First-principles data

Crystal & Space group & System & Functional & Remark & Result & measured \\
\hline
ordered Sc$_2$FeIn$_{0.5}$Al$_{0.5}$ & #47 & (010)-plane biaxial strain: -1.2% & MACE-MPA-0 (machine-learned potential) & - & energy relative to the unstrained cell 2.686 meV/atom; mean in-plane stress, positive in tension -2.007 GPa & - \\
CuAu-ordered InGaP2 & P-4m2 & +0.75% uniaxial strain along [110] & PET-OMat-S (machine-learned potential) & - & energy relative to the unstrained cell 0.304 meV/atom; uniaxial stress, positive in tension 0.533 GPa & - \\
BaSc2Si2O8 & P-3c1 & - & PBE & - & density 3.073 g/cm³; mean distance to the nearest neighbour 1.777 Å; lattice constant a 5.557 Å; lattice constant c 16.62 Å; mean distance from the Ba site to its 6 nearest neighbours 2.813 Å & - \\
TiNiSi & F-43m & - & mBJ & - & calculated smallest direct gap 1.260 eV & - \\
Mn$_2$Ni$_2$OF$_6$ & #227 & - & PBE+U & - & volume 11.9 Å³ per atom & - \\
RuCuAl$_2$ & #123 & (100)-plane biaxial strain: -2% & PBEsol & - & density of states within about 0.2 eV of the Fermi level 0.295 states/eV per atom; mean Fermi velocity 6.653 10⁵ m/s; energy relative to the unstrained cell 8.128 meV/atom; mean in-plane stress, positive in tension -5.237 GPa & - \\
CsKPtF$_6$ & #216 & uniaxial strain ε = +3% along [111] & B3LYP & - & calculated band gap 5.12 eV & - \\
orthorhombic MnNiGe & - & uniaxial strain ε = +1.2% along [010] & PBE & - & longest distance from Mn to its first shell of neighbours 3.176 Å & - \\
InY2AlN4 & P3m1 & -1% biaxial strain in the (0001) plane & PBEsol & - & hole mass (harmonic mean over directions) 0.445 m_e; energy relative to the unstrained cell 1.593 meV/atom; mean in-plane stress, positive in tension -1.609 GPa & - \\
GaAl$_2$As$_3$ & #156 & - & PBEsol & - & calculated smallest direct gap 1.057 eV & - \\
LiC & #71 & (010)-plane biaxial strain: +2% & HSE06@PBE & - & calculated smallest direct gap 4.660 eV & - \\
rhombohedral double perovskite Ba$_2$BiTaO$_6$ & - & (0001)-plane biaxial strain: +1.6% & SevenNet-0+D3(BJ) (machine-learned potential) & - & energy relative to the unstrained cell 5.335 meV/atom; mean in-plane stress, positive in tension 3.345 GPa & - \\
ordered Sb$_{0.5}$P$_{1.5}$AsGa$_2$ & #160 & - & GFN1-xTB (tight binding) & without LO-TO splitting & top optical phonon 331 cm⁻¹ & - \\
Sr$_2$ZrPbO$_6$ & #123 & - & MACE-MPA-0 (machine-learned potential) & - & bulk modulus 131 GPa & - \\
scheelite-type LuVO$_4$ & - & - & PET-MAD-S 1.6 (machine-learned potential) & - & volume 11.3 Å³ per atom & LuVO4 (I41/amd): volume 12.80 Å³/atom (298 K, diffraction) \\
Y3AlN4 & R-3m & - & MACE-MPA-0 (machine-learned potential) & - & shear modulus (Hill average) 83.94 GPa; Young's modulus (Hill average) 216.6 GPa; elastic constant C11 299.5 GPa; elastic constant C12 133.3 GPa; elastic constant C13 84.93 GPa; elastic constant C33 344.4 GPa & - \\
Ti$_3$Co$_3$SiGe$_2$ & #190 & - & PBEsol & - & density of states within about 0.4 eV of the Fermi level 0.800 states/eV per atom; largest spin moment on one atom 0.014 μB & - \\
BaGaBO3F2 & P-62c & - & SevenNet-0 (machine-learned potential) & - & volume 13.1 Å³ per atom & BaGaBO3F2 (P63/m): volume 12.54 Å³/atom (diffraction) \\
ordered WS$_{0.5}$Se$_{1.5}$ & - & 2D sheet & PBE & - & energy of formation -0.62 eV per atom & - \\
tetragonal PbTiO$_3$ & - & uniaxial strain ε = +0.8% along [001] & HSE06 & - & calculated band gap 3.22 eV & - \\
AlGa$_3$N$_2$AsP & #8 & - & PBE & - & energy of formation -0.33 eV per atom & - \\
AgLiO & #123 & under an applied pressure of 2.5 GPa & PBEsol & - & lattice constant a 2.878 Å; lattice constant c 4.116 Å; density 6.373 g/cm³; mean distance to the nearest neighbour 2.043 Å & - \\
wurtzite ZnTe & #186 & uniaxial strain ε = -2% along [0001] & PBEsol & - & lowest optical phonon at the zone centre (negative if imaginary) 36.84 cm⁻¹ & - \\
ordered Si$_{0.5}$Ge$_{0.5}$ & #51 & (010)-plane biaxial strain: +3% & AM05 & - & lowest optical phonon at the zone centre (negative if imaginary) 107.2 cm⁻¹ & - \\
CdGeI6 & - & sheet, +1.6% biaxial strain in its plane & PBE+rVV10L & - & electron affinity 5.62 eV & - \\
Al5GaN6 & P3m1 & - & AM05 & - & calculated smallest direct gap 3.580 eV & - \\
Nb$_3$P & #121 & - & PET-OMat-S (machine-learned potential) & - & energy of formation -0.63 eV per atom & - \\
CoAl$_2$ & #164 & under an applied pressure of 4 GPa & LDA & - & density of states within about 0.2 eV of the Fermi level 0.649 states/eV per atom; spin polarisation near the Fermi level 1.62 %; largest spin moment on one atom 0.180 μB & - \\
CaMgF$_4$ & #36 & - & r2SCAN & - & calculated smallest direct gap 7.407 eV & - \\
SnSi3Ge4 & Amm2 & -1% biaxial strain in the (001) plane & GFN1-xTB (tight binding) & - & calculated band gap 0.00 eV & - \\
ordered In$_{0.25}$Ga$_{0.5}$Al$_{0.25}$Sb & #25 & (001)-plane biaxial strain: -1.6% & mBJ & - & calculated smallest direct gap 0.896 eV & - \\
α-Co & #194 & (0001)-plane biaxial strain: +1.2% & PET-OMat-S (machine-learned potential) & - & volume 11.0 Å³ per atom & unstrained Co (P63/mmc): volume 11.08 Å³/atom (diffraction) \\